First-principles data

Ba$_{3}$MnNbO$_{7}$ [I4mm] / r²SCAN+U / ΔH$_{f}$ -2.97 eV atom⁻¹
MnO$_{2}$Rb [P2$_{1}$/m] / r²SCAN+U+rVV10 / ΔH$_{f}$ -1.88 eV atom⁻¹
CrO$_{3}$Sr$_{2}$ [Imm2] / r²SCAN+U / mass per unit volume 5.12 g cm⁻³
Ga$_{3}$Hf [Pm-3m], NSP calculation / DFT (PBE) / ΔH$_{f}$ -0.34 eV atom⁻¹ [measured: Ga3Hf (I4/mmm): formation enthalpy = -169.6 kJ/mol (298 K, direct synthesis calorimetry)]
Li$_{3}$S$_{4}$V [Pmn2$_{1}$] / DFT (r2SCAN) / ΔH$_{f}$ -1.25 eV atom⁻¹
N$_{3}$TaTi [Pnma] / DFT (r2SCAN) / ΔH$_{f}$ -1.28 eV atom⁻¹
PaO [Fm-3m] / DFT (r2SCAN) / ΔH$_{f}$ -2.57 eV atom⁻¹
SiOBr2 [P-4] / hybrid DFT (HSE06) / calculated E$_{g}$ 5.95 eV
GaInTe$_{2}$ [P6$_{3}$mc] / DFT (r2SCAN) / ΔH$_{f}$ -0.44 eV atom⁻¹
nickel manganite (NiMn$_{2}$O$_{4}$) [Imma] / DFT (r2SCAN) / calculated E$_{g}$ 0.44 eV
Mn$_{2}$VZn [Fm-3m] / DFT (PBEsol) / mean atomic volume 12.0 Å^3/atom
HfScCsO4 [I-4, #82] / DFT (r2SCAN) / mass per unit volume 4.18 g cm⁻³ / energy above the lowest-energy combination of other phases 158 meV per atom / E$_{coh}$ per atom 6.40 eV atom⁻¹
TlBa2O3F [P4/nmm] / DFT (r2SCAN) / mass per unit volume 7.04 g cm⁻³ / energy above the lowest-energy combination of other phases 17 meV per atom / E$_{coh}$ per atom 4.63 eV atom⁻¹
BiB3O6 [C2] / hybrid DFT (HSE06) / calculated E$_{g}$ 5.19 eV [measured: band gap = 4.55 eV (single crystal)]
BC$_{2}$ClSr [P1] / DFT (r2SCAN) / mean atomic volume 17.6 Å^3/atom
SrF2 [Pnma] / hybrid DFT (HSE06) / calculated minimum direct band gap 9.31 eV / mass per unit volume 4.65 g cm⁻³ [measured: SrF2 (Fm-3m): density = 4.24 g/cm³ (theoretical full density)]
NaHf2N3 [Immm] / DFT (r2SCAN) / mass per unit volume 9.80 g cm⁻³ / E$_{coh}$ per atom 6.32 eV atom⁻¹
CoKS$_{2}$ [C2/c] / DFT (r2SCAN) / calculated E$_{g}$ 0.18 eV
LiDyO2 [P21/c] / hybrid DFT (HSE06) (remark: 4f moments left out) / magnetic moment 0.00 μ_B/atom
Gd2WO6 [P2/c] / DFT (r2SCAN) / mean atomic volume 13.3 Å^3/atom
BaSrIr2Sn2 [P4/nmm] / DFT (r2SCAN) / shear modulus 28 GPa / elastic modulus 70 GPa
Cs$_{2}$CuF$_{6}$Tl [Fm-3m] / r²SCAN+rVV10 / ΔH$_{f}$ -2.42 eV atom⁻¹
SrAgTeF [P4/nmm] / r²SCANh / magnetic moment 0.00 μ_B/atom
MnTiO3 [R3c] / r²SCAN+U / energy above the lowest-energy combination of other phases 37 meV per atom
CaS$_{2}$Sr [R-3m] / DFT (PBE) / calculated minimum direct band gap 3.04 eV
Br$_{6}$In$_{2}$Zr [Fm-3m] / hybrid DFT (HSE06) / calculated E$_{g}$ 3.32 eV
COV$_{2}$ [R-3m] / DFT (r2SCAN) / shear modulus 125.9 GPa / elastic modulus 323 GPa
F$_{6}$NiSr [R-3m] / hybrid DFT (HSE06) / bulk modulus K at the HSE06 level 56 GPa / shear modulus (HSE06) 22 GPa / E (HSE06) 58 GPa
Rb2(OH)2·H2O [Cm] / hybrid DFT (HSE06) / calculated minimum direct band gap 5.18 eV
CoCrF$_{6}$ [I4/m] / r²SCAN+U / magnetic moment 0.12 μ_B/atom
Mn$_{2}$O$_{6}$RuTi [R3] / hybrid DFT (HSE06) / largest atom-resolved magnetic moment 4.12 μ_B / saturation magnetization 0.86 T / energetic preference for ferromagnetism over the lowest-lying alternative ordering 5 meV per magnetic atom
BaB2O4 [R-3c] / DFT (r2SCAN) / mass per unit volume 3.72 g cm⁻³ / E$_{coh}$ per atom 6.58 eV atom⁻¹ [measured: BaB2O4 (β, R3c): density = 3.85 g/cm³ (single crystal)]